Simulation summary

Task: estimate the r2SCAN result for Ni4GeSi3 (P21/m).
Answer: elastic shear modulus 85 GPa and Young modulus 220 GPa

Task: estimate the r2SCAN result for Ti10Ge5N18 (Cm).
Answer: elastic shear modulus 119 GPa and Young modulus 298 GPa

Q: What does r2SCAN give for diaspore (aluminum oxyhydroxide) (Pnma)?
A: The elastic shear modulus is 121 GPa and the Young modulus is 289 GPa.
In the lab, it shows a shear modulus of 117.2 GPa (by Brillouin spectroscopy, on a single crystal).

Task: estimate the r2SCAN result for Ba3Nb8HO13 (Cmmm).
Answer: elastic shear modulus 101 GPa and Young modulus 255 GPa

Task: estimate the r2SCAN result for Hf2TiN3 (I4/mmm).
Answer: elastic shear modulus 170 GPa and Young modulus 422 GPa

Task: estimate the r2SCAN result for RaBa3O4 (Pm-3m).
Answer: elastic shear modulus 36 GPa and Young modulus 92 GPa

Task: estimate the r2SCAN result for CsMg2(BF4)5 (C2/m).
Answer: elastic shear modulus 15 GPa and Young modulus 38 GPa

Q: What does r2SCAN give for MoAlB MAB phase (Cmcm)?
A: The elastic shear modulus is 155 GPa and the Young modulus is 378 GPa.
As measured, MoAlB (Cmcm) has a shear modulus of 151.2 GPa (layered orthorhombic MoAlB, ceramic, 300 K, resonant ultrasound spectroscopy) and a Young's modulus of 372.9 GPa (layered orthorhombic MoAlB, ceramic, 300 K, resonant ultrasound spectroscopy).